Simulation summary

- CdI2-type iron dibromide: rev-vdW-DF2 mean atomic volume 24 Å³/atom; vs lab value: volume 25.63 Å³/atom (293 K, diffraction)